First-principles data

Within SCAN, HfO6Pb2Ti [P4mm, No. 99] is found to have a hole mass (harmonic mean over directions) of 0.540 m_e. Within DFT-LDA, Cu2GaO4Sc [C2/m, No. 12] is found to have a volume of 11.5 Å³ per atom. Within r2SCAN meta-GGA, L12 Au3Li is found to have a density of states within about 0.2 eV of the Fermi level of 0.301 states/eV per atom and a mean Fermi velocity of 7.841 10⁵ m/s. Within DFT (PBE), B2Cr2Tl [Pnnm, No. 58] is found to have a volume of 12.4 Å³ per atom. F4ScTl [P4/mmm, No. 123] (uniaxial strain ε = +1% along [001]) was studied in DFT-LDA, where its volume equals 16.7 Å³ per atom. Within DFT (PBE), CoPt [Pm-3m, No. 221] is found to have a volume of 13.6 Å³ per atom. Measurements on CoPt (P4/mmm) find a volume of 13.34 Å³/atom (diffraction). Within DFT (PBEsol), BiCK2O7P [P21/m, No. 11] is found to have an electron effective mass of 1.09 electron masses. Within DFT (PBE), Ba3O9RuTi2 [P4/mmm, No. 123] is found to have a volume of 13.0 Å³ per atom. Within DFT (PBE), Co2IrRu [P4/mmm, No. 123] (cell parameters taken from TaIrCo2) is found to have a magnetic moment of 0.51 μB per atom. Within DFT (PBEsol), N2ZnZr [Ima2, No. 46] (cell parameters taken from SnZrN2) (remark: doubtful) is found to have a hole mass (harmonic mean over directions) of 0.866 m_e. zinc-blende boron nitride (-0.8% (001) biaxial strain) was studied in HSEsol, where its computed smallest direct gap equals 10.49 eV. Experiment gives BN (hexagonal (layered), P63/mmc) a smallest direct gap of 6.42 eV (film, 300 K, photocurrent excitation spectroscopy). Within DFT (PBEsol), ordered HgS0.5Se0.5 [P3m1, No. 156] is found to have a lowest optical phonon at the zone centre (negative if imaginary) of 20.99 cm⁻¹. Within vdW-DF-C09, gold monochloride (AuCl) [P42/ncm, No. 138] is found to have a lowest optical phonon at the zone centre (negative if imaginary) of 25.32 cm⁻¹. KScZr2O6 [Amm2] was studied in LAK, where its hole mass (harmonic mean over directions) equals 1.857 m_e. Al4AsP3 [P-43m] was studied in GFN1-xTB (tight binding), where its bulk modulus equals 70 GPa. Within DFT (PBE), O4TiW [I-4m2, No. 119] (+3% (001) biaxial strain) is found to have a density of states within about 0.2 eV of the Fermi level of 0.461 states/eV per atom, an energy relative to the unstrained cell of 36.41 meV/atom and a mean in-plane stress, positive in tension of 15.92 GPa.